First-principles data

triclinic C6H6N2O2Se (space group P-1, #2) by r²SCAN+D3(BJ) → electron effective mass 2.35 mₑ
RuCo2GeSi2 (space group Amm2) by MS-PBEl → calculated bandgap 0.00 eV
orthorhombic Au7Cu (space group Fmmm, #69) by vdW-DF2 → density of states within about 0.2 eV of the Fermi energy 0.306 states/eV per atom
cubic potassium hexafluoroaluminate (space group Fm-3m, #225), initial space group: Immm by PET-MAD-S 1.6+D3(BJ) (machine-learned potential) → V/N 15.3 Å3/atom
Hf2Cr3Fe (space group R-3m) by MACE-MPA-0 (machine-learned potential) → V/N 14.8 Å3/atom
cubic AgAuSn (space group F-43m, #216) by PBEsol → density of states within about 0.2 eV of the Fermi energy 0.369 states/eV per atom, mean carrier speed at the Fermi energy 11.15 10⁵ m/s
UPd5Al2 (space group I4/mmm), +2.25% biaxial strain in the (110) plane, other dimensions held by PBEsol → net spin moment 0.28 μB per atom
HfGa2-type TiAl2, (100) in-plane biaxial strain of -2.4% by EAM (force field) → V/N 16.2 Å3/atom; vs observed: unstrained TiAl2 (Cmmm): volume = 16.09 Å³/atom (diffraction)
Ca2Ir3As4 (space group P4mm), +1.5% uniaxial strain along [001] by rev-vdW-DF2 → calculated bandgap 0.00 eV
rhombohedral GST124 (space group R3m, #160), uniaxially strained by -1.2% along [11-20] by rev-vdW-DF2 → a-axis lattice constant 4.245 angstrom, unit-cell parameter c 42.75 angstrom, calculated density 6.219 g/cm3, average nearest-neighbor distance 2.979 angstrom, shortest center-to-vertex distance in the Sb coordination polyhedron 3.000 angstrom, distance from Sb to its farthest first-shell neighbor 3.187 angstrom; vs observed: unstrained GeSb2Te4 (stable, layered, R-3m): density = 6.467 g/cm³ (calculated from lattice parameters)
monoclinic MgSbTe2I (space group C2/m, #12) by PBEsol → G_Hill 15.92 GPa, isotropic Young's modulus in the Voigt–Reuss–Hill (VRH) scheme 39.84 GPa, Poisson's ratio (Hill) 0.251, polycrystalline longitudinal sound velocity 2.941 km/s, transverse elastic wave velocity in the polycrystal 1.695 km/s
FeS (space group P-6m2), at 6 GPa by r²SCAN (remark: not the ground state; doubtful) → V/N 14.3 Å3/atom; vs observed: FeS (P-62c) at ambient pressure: volume = 15.11 Å³/atom (diffraction)
orthorhombic Ti4PtNiAl6 (space group Imm2, #44), (001) biaxial strain, ε∥ = +1%, ε⊥ = 0 by MACE-MPA-0 (machine-learned potential) → strain energy 2.758 meV/atom, half-trace of the in-plane stress tensor (compression negative) 2.818 GPa
CoAg2Cu2 (space group I4/mmm), +1% biaxial strain in the (001) plane by LDA → calculated bandgap 0.00 eV
tetragonal HfTa2Fe3 (space group P4/mmm, #123), keeping the NbTa2Fe3 lattice by OFR2 → density of states within about 0.2 eV of the Fermi energy 0.675 states/eV per atom, degree of spin polarisation around EF 67.95 %, maximum local spin moment 1.118 μB
V3Mo13 (space group Amm2) by PBEsol (remark: without LO-TO splitting) → maximum zone-center phonon frequency (no LO-TO splitting) 289 cm⁻¹
cubic MgCuNiIn (space group F-43m, #216) by PET-OMat-S (machine-learned potential) → lowest optical-branch frequency at the BZ center (negative for an imaginary mode) 109.4 cm⁻¹
Sc2Sb2Se3Te3 (space group Imm2) by HSE06 (remark: doubtful: it includes the strain energy of another functional's geometry) → formation energy per atom -0.65 eV per atom
monoclinic C28H16S2 (space group P2_1/c, #14), pressure: 4.5 GPa by HISS → calculated minimum direct band gap 2.809 eV
Ca2NiPtO6 (space group P-3m1) by CHGNet 0.3.0+D3(BJ) (machine-learned potential) (remark: doubtful: the cell is unstable against strain in DFT) → second-order elastic constant C11 160.1 GPa, second-order elastic constant C12 84.17 GPa, second-order elastic constant C13 45.78 GPa, second-order elastic constant C33 199.6 GPa, second-order elastic constant C44 -27.93 GPa
trigonal Hf3TiS2Se6 (space group P3m1, #156) by SOGGA11 (remark: doubtful: the gap is so narrow that the bands may be inverted) → electron effective mass 1.12 mₑ
orthorhombic Nb3C2 (space group Cmcm, #63) by LDA (remark: doubtful: it includes the strain energy of another functional's geometry) → formation energy per atom -0.55 eV per atom
rhombohedral Zn3CrO6 (space group R3, #146) by OFR2 → V/N 10.6 Å3/atom
infinite-layer SrCuO2, (100) in-plane biaxial strain of -2.4% by LDA → density of states within about 0.2 eV of the Fermi energy 0.175 states/eV per atom, mean carrier speed at the Fermi energy 6.778 10⁵ m/s, strain energy 12.37 meV/atom, half-trace of the in-plane stress tensor (compression negative) -6.677 GPa
monoclinic InBi3STe5 (space group Cm, #8) by r²SCAN+rVV10 → hole effective mass mh* harmonically averaged over directions 0.706 mₑ, G_Hill 14.85 GPa, isotropic Young's modulus in the Voigt–Reuss–Hill (VRH) scheme 36.88 GPa, Poisson's ratio (Hill) 0.242
hexagonal Ni6Ge2Si (space group P-62m, #189) by PBEsol → lowest optical-branch frequency at the BZ center (negative for an imaginary mode) 114.6 cm⁻¹
monoclinic C2H6N4Se2 (space group P2_1/c, #14), pressure: 4.5 GPa by LDA (remark: doubtful) → hole effective mass mh* harmonically averaged over directions 1.645 mₑ
triclinic C10H22MgN4O16P4 (space group P-1, #2), pressure: 4 GPa by r²SCAN+D3(BJ) → calculated minimum direct band gap 4.677 eV
orthorhombic VNi5 (space group Cmmm, #65), uniaxially strained by +1.5% along [001] by AM05 → density of states within about 0.2 eV of the Fermi energy 1.090 states/eV per atom
triclinic AlGaP2Te4Se4 (space group P1, #1), uniaxially strained by -0.5% along [100] by HISS → electron effective mass 0.57 mₑ
HfGaIr2 (space group Fm-3m), on the lattice of HfMnIr2 by r²SCAN → average nearest-neighbor distance 2.742 angstrom, average distance from the Ga site to its 8 nearest neighbors 2.742 angstrom
rhombohedral ZnSnSe3 (space group R-3, #148) by PBEsol → formation energy per atom -0.38 eV per atom